With HSE, we obtain for Pd2Sn (Cmc21) a calculated VBM–CBM gap of 0.00 eV. When Pd2Sn (C37, Pnma) is measured, the band gap is 0 eV (a metal, no gap).
Calculations on GeSiC (Ima2) (at 9 GPa) with WC yield a cell volume per atom of 12.8 Å³/atom.
Calculations on C8H10 (P2_1/c) (pressure: 4 GPa) with rev-vdW-DF2 yield a calculated direct band gap of 3.961 eV.
With HSE06+BSE, we obtain for Rb2SnH5F (I4mm) (+2.25% [100] uniaxial strain, lateral dimensions fixed) a 50th-percentile optical transition energy of 6.218 eV.
With MS-B86bl, we obtain for Ba3ZnP2O (P4/mmm) a conduction-band effective mass of 0.51 m0.
With r²SCAN+rVV10, we obtain for C12H4I4O2S4 (P-1) (pressure: 8 GPa) a cell volume per atom of 13.1 Å³/atom. Experimentally, C12H4I4O2S4 (P-1) at ambient pressure has a volume of 17.76 Å³/atom (300 K, diffraction).
Calculations on MoPt5Cu4 (P4/mmm) (+2% biaxial strain in the (001) plane, other dimensions held) with LDA yield a density of states within about 0.2 eV of the Fermi energy of 0.822 states/eV per atom.
With r²SCAN+D3(BJ), we obtain for MoNbS4 (Pmmn) a cell volume per atom of 18.7 Å³/atom.
With LDA, we obtain for cubic perovskite lanthanum gallate a calculated VBM–CBM gap of 3.34 eV. In the lab, LaGaO3 (Pnma) shows a band gap of 4.4 eV.
Calculations on Ba2GaNbO6 (Fm-3m) with mTASK yield a calculated VBM–CBM gap of 4.50 eV.
With r²SCAN, we obtain for Fr2TeCl6 (Fm-3m) (+1.6% (110) biaxial strain) a 50th-percentile optical transition energy of 7.252 eV, a strain energy of 0.725 meV per atom and a mean biaxial stress (tension positive) of 0.332 GPa.
With SCAN, we obtain for Ag2PtF6 (P-3m1) a cell volume per atom of 12.6 Å³/atom.
Calculations on PbBeZn2Se4 (P3m1) with HSE yield a conduction-band effective mass of 0.91 m0.
Calculations on Sc2TiIn (P4/mmm) with PET-OMat-S (machine-learned potential) yield an elastic stiffness c44 of 66.63 GPa, a VRH Poisson's ratio of 0.267, a longitudinal wave velocity of the polycrystalline aggregate of 5.015 km s⁻¹, a transverse elastic wave velocity in the polycrystal of 2.827 km s⁻¹ and a Debye temperature from elastic constants of 335.5 K.
With r²SCAN, we obtain for Ca2Cu (Pnma) a cell volume per atom of 28.9 Å³/atom.
With GGA-PBEsol, we obtain for Cu6Ge (R-3m) (at 4 GPa) a cell volume per atom of 11.6 Å³/atom.